Calculated properties

Co2 Fe1 Mn1 Ni4 (space group Pmm2, orthorhombic) / DFT-PBEsol / theoretical E_gap 0.0 eV
Al3 As1 Ga3 P5 (space group P3m1, trigonal) / rSCAN / theoretical E_gap 1.6 eV
Ag3 Bi2 In3 (space group Pm, monoclinic), under 4.5 GPa / DFT (LDA) / theoretical E_gap 0.0 eV
R-diniobium pentoxide / hybrid DFT (HSE06) / theoretical E_gap 3.8 eV; vs lab value: Nb2O5 (orthorhombic, Pbam): band gap = 3.5 eV
In1 N8 Sc5 Y2 (space group Cmmm, orthorhombic) / revTPSS / theoretical E_gap 0.5 eV
Cd3SSe2 (space group Imm2) / HSE06@PBE / theoretical E_gap 1.4 eV
S1 Se3 Sn2 (space group P2/m, monoclinic), +3.6% biaxial strain parallel to (001) / PBE+D3(BJ) (remark: doubtful: the gap is so narrow that the bands may be crossed or inverted) / theoretical E_gap 0.1 eV
Al2 As1 P1 (space group P3m1, trigonal), -3% uniaxial deformation along [0001], cell otherwise fixed / GW (G₀W₀@PBE) / theoretical E_gap 2.3 eV
Li2 Nb1 O6 Ta1 (space group R3, rhombohedral), -0.8% biaxial strain parallel to (0001) / PBEsol0 / theoretical E_gap 5.8 eV
C1 Ge1 Pb2 (space group R3m, rhombohedral) / DFT (r2SCAN) / theoretical E_gap 0.0 eV
Cd8 S3 Te5 (space group P3m1, trigonal), uniaxial strain ε = -1% along [0001] / PBE0@PBE / theoretical E_gap 1.5 eV
Li1 Na1 O1 (space group P4/nmm, tetragonal) / DFT (LDA) / theoretical E_gap 3.7 eV
Al1 Ga1 P1 Sb1 (space group Pmm2, orthorhombic) / GW (G₀W₀@PBE) (remark: doubtful: the step to a band edge, which was taken from another method's bands, may not hold here) / theoretical E_gap 0.7 eV
Bi1 Sb1 Se1 Te2 (space group R3m, rhombohedral), under 3 GPa / GW (G₀W₀@PBE) (remark: doubtful: the gap is so narrow that the bands may be crossed or inverted) / theoretical E_gap 0.1 eV
Cd2 S3 Zn1 (space group Imm2, orthorhombic) / DFT-PBE / theoretical E_gap 1.2 eV
titanium orthosilicate (space group P2, monoclinic), -1.5% biaxial strain parallel to (100) / LAK / theoretical E_gap 4.7 eV
Ga3AlO6 (space group R3) / TPSS / theoretical E_gap 3.5 eV; vs lab value: Al0.5Ga1.5O3 (alloy, monoclinic beta, C2/m): band gap = 5.15 eV (film, XPS energy loss onset)
Al3 As1 N1 P1 (space group P3m1, trigonal) / PBEsol0 / theoretical E_gap 0.4 eV
Hf1 O6 Pb2 Sn1 (space group P4/mmm, tetragonal) / HSE06@PBE / theoretical E_gap 3.6 eV
tellurium (space group Pm-3m, cubic) / DFT (r2SCAN) / theoretical E_gap 0.0 eV; vs lab value: Te (P3121): band gap = 0.33 eV (0 K)
Al1 O2 Tl1 (space group Fd-3m, cubic) / HSE06@PBE / theoretical E_gap 3.6 eV
Se4 Si1 Sn1 (space group I-4, tetragonal) / RPBE / theoretical E_gap 1.7 eV
O12 Te1 W3 (space group Cm, monoclinic), under 5 GPa / HSE06@PBE / theoretical E_gap 2.9 eV
lithium indium ditelluride (space group R3m, rhombohedral), +2% biaxial strain parallel to (0001) / DFT-PBEsol / theoretical E_gap 0.0 eV; vs lab value: unstrained LiInTe2 (tetragonal, I-42d): band gap = 1.5 eV (direct)
Mg1 O2 Zn1 (space group R3m, rhombohedral), +1.2% biaxial strain parallel to (0001) / PBE0@PBE / theoretical E_gap 4.1 eV; vs lab value: Mg0.5Zn0.5O (alloy): band gap = 4.5 eV (film)
Au3 S2 Ta1 Te2 (space group Cmm2, orthorhombic), -0.8% biaxial strain parallel to (010) / HSE06@PBE / theoretical E_gap 1.4 eV
CuInSSe (space group R3m), +1% uniaxial strain along [11-20], other dimensions held / PBE+D4 (remark: doubtful: the gap is so narrow that the bands may be crossed or inverted) / theoretical E_gap 0.0 eV; vs lab value: unstrained CuInSSe (I-42d): band gap = 1.25 eV (powder, diffuse reflectance)
Mo3 S8 W1 (space group Pmm2, orthorhombic), under biaxial strain of +1.5% in the (010) plane, other dimensions fixed / SCAN / theoretical E_gap 0.8 eV
Cr1 Li1 S2 (space group P-3m1, trigonal), cell parameters taken from LiTiS2 / DFT-PBE / theoretical E_gap 0.5 eV
SbFeO2F2 (space group C2/c), +2% biaxial strain in the (100) plane / hybrid DFT (HSE06) / theoretical E_gap 2.3 eV
Al2 As3 Ga1 (space group I-4m2, tetragonal), uniaxial strain ε = +2% along [001] / PBEsol+D3(BJ) / theoretical E_gap 1.2 eV
Ge2 Pb1 Si1 (space group Pmm2, orthorhombic), uniaxial strain ε = +1.5% along [100] / DFT-PBE / theoretical E_gap 0.0 eV